Simulation summary

Within GGA-PBEsol, BaIn4 (space group I4/mmm) (remark: doubtful: the k-mesh, or the interpolation on it, may be too coarse) is found to have an electron-phonon resistivity at 300 K of 30.2 μΩ-cm.

Within GGA-PBEsol, NbVN2 (space group P-6m2, No. 187) is found to have an electron-phonon resistivity at 300 K of 19.5 μΩ-cm.

AlB2-type TaB2 (space group P6/mmm) was studied in r²SCAN, where its electron-phonon resistivity at 300 K equals 11.7 μΩ-cm. As measured, TaB2 (P6/mmm) has a resistivity of 37.4 μΩ cm (298 K, probably sintered sample).

Within r²SCAN, L12 Cu3Pt (at p = 12 GPa) (remark: doubtful) is found to have an electron-phonon resistivity at 300 K of 2.7 μΩ-cm. Measurements on Cu3Pt (ordered L1_2, Pm-3m) at ambient pressure find a resistivity of 2.7 μΩ cm (298 K, phonon part only, residual resistivity subtracted).

Within r²SCAN, Ti2AlC MAX phase (space group P63/mmc) (+3% biaxial strain in the (0001) plane) is found to have an electron-phonon resistivity at 300 K of 13.0 μΩ-cm. Measurements on unstrained Ti2AlC (P63/mmc) find a resistivity of 22.6 μΩ cm (298 K, electrical conductivity).

Within r²SCAN, fcc palladium (at p = 5 GPa) is found to have an electron-phonon resistivity at 300 K of 8.6 μΩ-cm. In experiments on Pd (Fm-3m) at ambient pressure, the resistivity is 11 μΩ cm (293 K).

CuRuTa2 (space group P4mm, No. 99) was studied in GGA-PBEsol, where its electron-phonon resistivity at 300 K equals 23.4 μΩ-cm.

lutetium dihydride (space group Fm-3m, No. 225) (in the unit cell of ScH2) was studied in r²SCAN, where its electron-phonon resistivity at 300 K equals 10.5 μΩ-cm. Experimentally, unstrained LuH2 (cubic fluorite, Fm-3m) has a resistivity of 9.3 μΩ cm (295 K, four-probe resistivity).

Within r²SCAN, B2 YAu (space group Pm-3m) is found to have an electron-phonon resistivity at 300 K of 26.3 μΩ-cm.

Within GGA-PBEsol, W3Ta (space group P4/mmm, No. 123) is found to have an electron-phonon resistivity at 300 K of 3.9 μΩ-cm.

Within GGA-PBEsol, NbZr3N4 (space group Pm-3m, No. 221) (in the unit cell of Ti3NbN4) is found to have an electron-phonon resistivity at 300 K of 9.5 μΩ-cm.

Within GGA-PBEsol, TiIr2W (space group P4/mmm, No. 123) is found to have an electron-phonon resistivity at 300 K of 19.6 μΩ-cm.

TiRu2Ga (space group P4/mmm) (on the lattice of TiRu2Al) was studied in GGA-PBEsol, where its electron-phonon resistivity at 300 K equals 13.2 μΩ-cm.

Within r²SCAN, B2 GaNi is found to have an electron-phonon resistivity at 300 K of 10.3 μΩ-cm.

tetragonal diplatinum silicide (+2.25% uniaxial deformation along [100]) was studied in r²SCAN, where its electron-phonon resistivity at 300 K equals 4.4 μΩ-cm. Experiment gives Pt2Si (I4/mmm) a resistivity of 35.2 μΩ cm (film, 295 K, four-point probe).

B2 CuPd (+2% uniaxial deformation along [110]) was studied in GGA-PBEsol, where its electron-phonon resistivity at 300 K equals 4.6 μΩ-cm. As measured, unstrained CuPd (Pm-3m) has a resistivity of 5.48 μΩ cm (polycrystal, 295 K, resistometry).

MoWTaAs3 (space group P3m1, No. 156) was studied in GGA-PBEsol, where its electron-phonon resistivity at 300 K equals 23.5 μΩ-cm.

Within GGA-PBEsol, NbZrN (space group P3m1, No. 156) is found to have an electron-phonon resistivity at 300 K of 32.9 μΩ-cm.

Within GGA-PBEsol, In (space group I4/mmm) (+2.4% uniaxial strain along [100], other dimensions held) is found to have an electron-phonon resistivity at 300 K of 9.2 μΩ-cm. When unstrained In (face-centred tetragonal, I4/mmm) is measured, the resistivity is 8.8 μΩ cm.

Within r²SCAN, Au (space group Fm-3m) (-1.5% biaxial strain in the (110) plane) is found to have an electron-phonon resistivity at 300 K of 2.8 μΩ-cm. As measured, unstrained Au (Fm-3m) has a resistivity of 2.19 μΩ cm (293 K).

alpha-magnesium was studied in r²SCAN, where its electron-phonon resistivity at 300 K equals 4.1 μΩ-cm. Measurements on it find a resistivity of 4.5 μΩ cm (hcp, 293 K).

Zr2CP (space group P-3m1, No. 164) was studied in GGA-PBEsol, where its electron-phonon resistivity at 300 K equals 87.1 μΩ-cm.

hexagonal close-packed osmium was studied in r²SCAN, where its electron-phonon resistivity at 300 K equals 7.3 μΩ-cm. Measurements on it find a resistivity of 9.5 μΩ cm (hexagonal close packed, 293 K).

TiNbN2 (space group P-6m2, No. 187) was studied in GGA-PBEsol, where its electron-phonon resistivity at 300 K equals 22.5 μΩ-cm.